Computed values

Compound	Symmetry	System	Theory	Remark	Result	lab value
CaMgLaAg	F-43m	-	PET-MAD-S 1.6 (machine-learned potential)	-	heat of formation -0.2 eV atom⁻¹	-
ZrSe3	P21/m	-1% uniaxial strain along [010]	HSE06+D3(BJ)	without LO-TO splitting	highest optical phonon frequency at Γ 312 cm^-1	unstrained ZrSe3 (monoclinic quasi-1D ZrSe3, P21/m): highest zone-centre phonon = 302 cm⁻¹ (300 K, Raman scattering)